3R-WS$_2$ (R3m, no. 160) by rev-vdW-DF2 -> electron effective mass m* 0.56 mₑ
PbAl$_2$MnO$_6$ (R3, no. 146) by GAM (remark: not the ground state) -> volume 10.9 A^3/atom
AlLiAgSc (F$\bar{4}$3m, no. 216) by HSE06 -> lowest q = 0 optical phonon frequency ν$_{opt}$ (minus sign if imaginary) 181.3 1/cm
SiH$_3$Br (Cmc2$_1$, no. 36) by rVV10 -> electron effective mass m* 0.58 mₑ
AlSc$_2$YC (P4/mmm, no. 123) by PBEsol -> lowest q = 0 optical phonon frequency ν$_{opt}$ (minus sign if imaginary) 137.3 1/cm
FeB-type MnB (Pnma), spins parallel by LDA -> maximum spin magnetic moment on a single atom 1.600 μB
TiPdPb (F-43m) by r2SCAN -> ΔH$_f$ -0.39 eV atom⁻¹
C6H8Cl2N2Ni (P2/c) by MS0 -> calculated energy band gap 1.45 eV
Ta$_2$O$_5$ (C2/m, no. 12), (010)-plane biaxial strain: -2.25% by SevenNet-l3i5 (machine-learned potential) -> strain energy 7.274 meV/atom, mean in-plane normal stress in the tension-positive convention -2.797 GPa
Sr2CoAuIn4 (Amm2) by MACE-MPA-0 (machine-learned potential) -> VRH shear modulus G 22.24 GPa, Young's modulus (Voigt–Reuss–Hill average) 57.29 GPa, Poisson's ratio (Voigt–Reuss–Hill average) 0.288, longitudinal wave speed c$_L$ in a polycrystal 3.192 km s⁻¹, speed of sound (shear waves, polycrystal) 1.742 km s⁻¹, Debye temperature from elastic constants 197.3 K
Cd$_2$Cu$_2$Cs$_2$Se$_3$S (Cm, no. 8), uniaxial strain ∥ [100]: +2.25% by r2SCAN -> calculated energy band gap 2.19 eV
kesterite Cu2ZnSnSe4 (I-4), -3% uniaxial strain along [100] by PET-OMat-S (machine-learned potential) -> volume 23.7 A^3/atom [experiment: unstrained Cu2ZnSnSe4 (I-42m): volume 22.93 Å³/atom (diffraction)]
AlCa$_2$AgTe$_4$ (I$\bar{4}$2m, no. 121) by MS-PBEl (remark: doubtful: it includes the strain energy of another functional's geometry) -> ΔH$_f$ -0.88 eV atom⁻¹
AgLiCsF$_6$ (P$\bar{3}$1c, no. 163) by PET-MAD-S 1.6 (machine-learned potential) -> lowest q = 0 optical phonon frequency ν$_{opt}$ (minus sign if imaginary) -174.6 1/cm
PdPt$_2$Fe$_2$Mn (P4/mmm, no. 123), keeping the MnFe$_2$Pt$_2$Ni lattice by r2SCAN -> magnetic moment 1.90 μB per atom
FeCaSb$_2$O$_6$ (R3, no. 146) by PBEsol -> VRH shear modulus G 30.83 GPa, Young's modulus (Voigt–Reuss–Hill average) 81.57 GPa, second-order elastic constant C$_{11}$ 196.8 GPa, second-order elastic constant C$_{12}$ 127.4 GPa, second-order elastic constant C$_{13}$ 70.73 GPa, second-order elastic constant C$_{33}$ 50.26 GPa
Ag$_2$Mn$_3$Ir (Pm, no. 6), (001)-plane biaxial strain: -1% by PBEsol -> volume 14.4 A^3/atom
NiAl (P213) by r2SCAN -> crystal density 5.931 g cm⁻³, average nearest-neighbor distance ⟨d$_{NN}$⟩ 2.389 Å, unit-cell edge length a 4.578 Å, avg. NN distance at the Ni site (13 neighbors) 2.621 Å [experiment: NiAl (Pm-3m): density 5.86 g/cm³]
C$_{14}$H$_{18}$Ag$_2$Cl$_4$N$_2$ (C2/m, no. 12), (001)-plane biaxial strain: -1.5% by rVV10 (remark: doubtful: the gap is so narrow that the bands may be inverted) -> hole effective mass (harmonic mean over directions) 2.369 mₑ
Te2SeSO8 (Cm, #8), -2.4% strain along the [100] axis, no transverse cell relaxation by PBEsol (remark: doubtful) -> hole effective mass (harmonic mean over directions) 2.590 mₑ
Al$_2$Mn$_5$ (R$\bar{3}$m, no. 166) by SevenNet-0 (machine-learned potential) -> volume 11.9 A^3/atom
Ru$_2$Mg$_2$O$_7$ (Fd$\bar{3}$m, no. 227) by PBEsol -> mean density of states in a window of roughly ±0.4 eV centred on E$_F$ 0.651 states/eV per atom
CdLi$_4$N$_2$ (C2/m, no. 12), (0001)-plane biaxial strain: +2.4% by PBEsol (remark: doubtful) -> electron effective mass m* 0.62 mₑ
BiNiNb$_2$ (P2$_1$/m, no. 11) by HSE06 -> mean density of states in a window of roughly ±0.2 eV centred on E$_F$ 0.526 states/eV per atom